monoclinic Sc2FeCoGa4 (Pm) was studied in r2SCAN, where its V/N equals 15.7 Å³/atom.
orthorhombic TlMn2Cl5 (Cmcm) was studied in r2SCAN+U+rVV10, where its V/N equals 24.2 Å³/atom.
CdSb6S8I4 (P-1) was studied in r2SCAN+rVV10, where its V/N equals 28.8 Å³/atom. In the lab, CdSb6S8I4 (P-1) shows a volume of 28.40 Å³/atom (diffraction).
Tl2NpI2Br4 (C2/m) was studied in r2SCAN+U, where its V/N equals 39.0 Å³/atom.
monoclinic RbNaMoO4 (P21/m) was studied in r2SCAN, where its V/N equals 19.0 Å³/atom.
monoclinic Pb4FeSb6S14 (P21/c) was studied in r2SCAN, where its V/N equals 25.0 Å³/atom. In the lab, Pb4FeSb6S14 (P21/c) shows a volume of 24.14 Å³/atom (diffraction).
hexagonal YCo3ZnB (P6/mmm) was studied in r2SCAN, where its V/N equals 12.7 Å³/atom.
Within r2SCAN, monoclinic Ba4Mg3Ag2 (C2/m) is found to have a V/N of 37.9 Å³/atom.
Within r2SCAN, Zn5Ga3 (Cmmm) is found to have a V/N of 15.4 Å³/atom.
monoclinic BiAuSnTe3 (P21/m) was studied in r2SCAN+rVV10, where its V/N equals 30.8 Å³/atom.
La3PdZn3 (Imm2) was studied in r2SCAN, where its V/N equals 25.2 Å³/atom.
Within r2SCAN, rhombohedral Sr2Mg16Zn (R3m) is found to have a V/N of 25.2 Å³/atom.